Calculated properties

CdBr2 (space group P-4m2) by HSE06 hybrid DFT => calculated VBM–CBM gap 3.37 eV; vs measured: CdBr2 (R-3m): band gap = 4.5 eV
(100)-oriented HfTiO4 surface (space group P-421m), 7.1 Å thick layer by GGA-PBEsol => calculated VBM–CBM gap 2.63 eV; vs measured: HfTiO4 (orthorhombic, Pbcn): optical gap = 3.42 eV (film, as deposited, indirect allowed transition, XPS Hf:Ti 0.48:0.52, optical absorption)
(11-20)-oriented CuPt-ordered In2AsSb surface, 4.5 Å thick layer by HSE06 hybrid DFT => calculated VBM–CBM gap 1.89 eV; vs measured: InAs0.50Sb0.50 (alloy, zinc blende, F-43m): band gap = 0.11 eV (film, 5 K, magneto-infrared transmission)
(11-20)-oriented In2Ga2AlAs5 surface (space group R3m), 4.2 Å thick layer by GGA-PBE => calculated VBM–CBM gap 1.62 eV
V3AsP2 (space group Cmcm) by LAK => calculated VBM–CBM gap 0.00 eV
rutile CrO2 (space group P42/mnm) by WC => calculated VBM–CBM gap 0.00 eV
InAlAsSb (space group R3m), (11-20) surface, 6.5 Å film by GGA-PBE => calculated VBM–CBM gap 0.23 eV
(110)-oriented Ru2FePb surface (space group Fm-3m), 11.0 Å thick layer by r2SCAN meta-GGA => calculated VBM–CBM gap 0.00 eV
BiSbTe3 (space group P2/m), free-standing 2D crystal, N = 2 layers by HSE06@PBE => calculated VBM–CBM gap 0.69 eV
Ge3Si (space group Cm) by HSEsol => calculated VBM–CBM gap 0.81 eV
4H diamond (C) (space group P63/mmc), (0001) facet, H-capped slab of thickness 8.3 Å by HSEsol => calculated VBM–CBM gap 3.42 eV; vs measured: bulk C (phase not stated): band gap = 5.5 eV (293 K, insulating carbon)
HfSnSi2O8 (space group Immm) by DFT-LDA => calculated VBM–CBM gap 2.51 eV
In2SeS (space group C2/m) by PBE0@PBE => calculated VBM–CBM gap 1.64 eV
(100)-oriented Hg5Se4Te surface (space group I-4m2), 8.8 Å thick layer by HSE06 hybrid DFT => calculated VBM–CBM gap 1.16 eV
MgCd3SSeTe2 (space group Pmm2) by LAK => calculated VBM–CBM gap 1.53 eV
HfZrTiGeO8 (space group P222) by HSE06 hybrid DFT => calculated VBM–CBM gap 4.58 eV
(001)-oriented Ni2GeSi surface (space group P21), 9.1 Å thick layer by DFT-LDA => calculated VBM–CBM gap 0.00 eV
Cs3RbIrCuC4 (space group P3m1) by HSE03 => calculated VBM–CBM gap 1.29 eV
(100)-oriented Nb2VN3 surface (space group Pmn21), 8.7 Å thick layer by GGA-PBEsol => calculated VBM–CBM gap 0.00 eV
(10-10)-oriented NiAs-type CrSb surface, 3.5 Å thick layer by DFT-LDA => calculated VBM–CBM gap 0.00 eV; vs measured: bulk CrSb (P63/mmc): band gap = 0 eV (metallic, no gap)
NiPd2Sb4 (space group Cm) by WC => calculated VBM–CBM gap 0.00 eV
MoSTe (space group R3m), free-standing 2D crystal, N = 2 layers by WC (remark: doubtful: the gap is so narrow that the bands may be crossed or inverted) => calculated VBM–CBM gap 0.05 eV
Hf2P3I3 (space group Pm) by GGA-PBE => calculated VBM–CBM gap 0.00 eV
AlCu, (110) film, about 8 Å thick by GGA-PBEsol => calculated VBM–CBM gap 0.00 eV
(110)-oriented rocksalt CaTe surface, 11.1 Å thick layer by DFT-LDA => calculated VBM–CBM gap 1.11 eV; vs measured: bulk CaTe (Fm-3m): optical gap = 4.1 eV
CoPtNi2Si4 (space group Pm) by MS2 => calculated VBM–CBM gap 0.00 eV
PbSiO3 (space group Pm-3m) by HSE06@PBE => calculated VBM–CBM gap 2.94 eV
Hf3ZrS8 (space group P2/m), free-standing 2D crystal, layer count 1 by PBE+D3(BJ) => calculated VBM–CBM gap 1.15 eV
SnPtSSe3 (space group Pm), sheet, 1 layer by HSE06@PBE (remark: doubtful: the k-points may have missed a band edge, or a crossing of bands) => calculated VBM–CBM gap 1.45 eV
PdNiGeSi (space group Pmn21), (100) surface, 5.2 Å film by GGA-PBE => calculated VBM–CBM gap 0.00 eV
GeSnO4 (space group Cmmm) by rev-vdW-DF2 => calculated VBM–CBM gap 1.11 eV
3R-WS2 (space group R3m), sheet, 3 layers by DFT-LDA => calculated VBM–CBM gap 1.07 eV; vs measured: WS2 (R3m): optical gap = 2.12 eV (nanostructure, 1 layer, 12 K, reflection contrast)